DFT results

Calculations on Ba3Sr4O7 (Immm) with r²SCANh yield a net moment of 0.00 μB/atom.

Calculations on Rb4TlBi(IO3)10 (C2) with DFT (r2SCAN) yield a computed least direct gap of 2.56 eV and a computed band gap with spin-orbit coupling of 2.56 eV.

With DFT (r2SCAN), we obtain for an Ar interstitial defect (Ar_i) in Co6Al19 intermetallic (C2/m) (remark: with one Al atom pushed out of its site) a volume that one added Ar atom takes up of 16.0 Å³.

Calculations on the (021) surface plane of AgMg2F5 (silver magnesium fluoride) (Cmcm) with DFT (r2SCAN) yield a surface energy of 0.52 J/m2.

With G0W0 with the Bethe-Salpeter equation (from r²SCAN), we obtain for Ruddlesden-Popper dibarium stannate (I4/mmm) (remark: estimated for the indirect exciton, with the direct one at 4.79 eV) a computed optical gap by G0W0 and the Bethe-Salpeter equation of 4.42 eV.

Calculations on Mn4Ni8Ga3Ge (manganese nickel gallium germanide) (R-3m) with DFT (r2SCAN) yield a density of 8.39 g/cm³, an energy above competing phases of 13 meV/atom, a cohesive energy of 4.27 eV/atom and a states at Fermi level of 0.64 per eV per atom.

Calculations on the (001) surface plane of LaSnH (lanthanum tin hydride) (Cmcm) with DFT (r2SCAN) yield a surface energy of 0.76 J/m2.

With DFT (r2SCAN), we obtain for a neutral missing Ni atom (v_Ni) in Fe3Ni4 intermetallic (I4/mmm) (Ni-rich limit) a defect formation energy of 1.77 eV.

Calculations on the (010) surface plane of K2MgTe2 (potassium magnesium telluride) (Ibam) with r²SCAN+rVV10 yield an ionization energy of 4.24 eV.

With DFT-LDA, we obtain for zinc-blende InSb (F-43m) a shear modulus of 22 GPa and a Young's modulus of 58 GPa. Experimentally, InSb (F-43m) has a shear modulus of 22.1 GPa (isotropic average of measured elastic constants) and a Young's modulus of 61.9 GPa (zincblende, isotropic polycrystal average).

With DFT (r2SCAN), we obtain for a neutral missing Sc atom (v_Sc) in ScPt7 intermetallic (Fm-3m) (Sc-rich limit) a defect formation energy of 4.16 eV.

With r²SCAN+rVV10, we obtain for Mo3S4 (R-3) a density of 5.20 g/cm³, an energy above competing phases of 65 meV/atom, a cohesive energy of 5.11 eV/atom and a states at Fermi level of 0.55 per eV per atom. Experimentally, it has a density of 5.2 g/cm³ (X-ray density from lattice parameters).

With DFT (r2SCAN), we obtain for Ba24Hf5ReO36 (P-3) a shear modulus of 40 GPa and a Young's modulus of 103 GPa.

With DFT (r2SCAN), we obtain for the (010) surface plane of MgPt2Ga2 intermetallic (Pmmn) a surface energy of 1.06 J/m2.

Calculations on a (100)-oriented orthorhombic calcium bismuth tantalate surface with r²SCAN+rVV10 yield a semilocal electron affinity of 4.42 eV and a semilocal ionisation energy of 7.83 eV.

With r²SCAN+rVV10, we obtain for Li4BaMg2 intermetallic (Cmmm) an energy of formation of 0.03 eV/atom.

With DFT (r2SCAN), we obtain for Zr5TaSi4 (zirconium tantalum silicide) (P4/mbm) a mean surface energy of the equilibrium shape of 2.144 J/m², a share of the equilibrium shape on its main form of face of 41 %, a flatness of the equilibrium shape of 1.05, an elongation of the equilibrium shape of 1, a sphericity of the equilibrium shape of 0.96 and a formation energy of a 5 nm particle of -0.594 eV per atom.

With DFT (r2SCAN), we obtain for Cu2InGaS4 (copper indium gallium sulfide) (I-4) a density of 4.59 g/cm³, an energy above competing phases of 4 meV/atom and a cohesive energy of 3.78 eV/atom.

Calculations on a (20-21)-oriented hafnium monophosphide surface (P-6m2) with r²SCAN+rVV10 yield a surface energy of 1.85 J/m2.

With DFT (r2SCAN), we obtain for a (10-10)-oriented Ag24SeS7F8 surface (R3) a surface energy of 0.40 J/m2.

With DFT (r2SCAN), we obtain for RbAgIn intermetallic (P21/m) a density of 4.90 g/cm³, an energy above competing phases of 36 meV/atom, a cohesive energy of 2.12 eV/atom and a states at Fermi level of 0.30 per eV per atom.

With G0W0@r²SCAN+U with spin-orbit coupling, we obtain for brunogeierite (iron(II) orthogermanate) (start: r²SCAN+U) a band gap by G0W0 from r2SCAN+U with spin-orbit coupling of 1.97 eV and a splitting of the conduction edge between the spins by G0W0 from r2SCAN+U with spin-orbit coupling of 0.00 eV.

Calculations on Pd5Se2 (C2/c) with DFT (r2SCAN) (remark: +3.75 eV on another face) yield an adsorption energy of OOH by r2SCAN of 4.243 eV.

Calculations on a neutral missing S atom (v_S) in orthorhombic CZSiS (S-rich limit) with hybrid DFT (HSE06) yield a defect formation energy of 3.01 eV.